compound	space group	method	average volume per atom [A^3/atom]	lab value
sodium orthovanadate	R3c, rhombohedral	r²SCAN	13.1	-
sodium antimonite	P21, monoclinic	HSE06	16.1	-
Mg2CoMoO6	R3, rhombohedral	r²SCAN+U	10.6	-
Bi2S2IBr	Pmm2, orthorhombic	HSE06+D3	31.1	-
SrHf3Sn5	P6/mmm	r²SCAN	26.8	-
BaIrSiP3	Cmcm	r²SCAN	20.9	-
Ba2SrN3H3	I4mm, tetragonal	r²SCAN	16.4	-
LiInGa	Pmma	PBEsol	19.0	-
Tl4WO5	P-1	HSE06	20.0	-
yttrium borate	R-3c, rhombohedral	r²SCAN	11.9	YBO3 (Cmcm): volume = 10.89 Å³/atom (diffraction)
cesium hexafluorohafnate	P-3m1, trigonal	r²SCAN	19.5	volume = 19.65 Å³/atom (diffraction)
Zr3Ru	P4/mmm, tetragonal	r²SCAN	20.1	-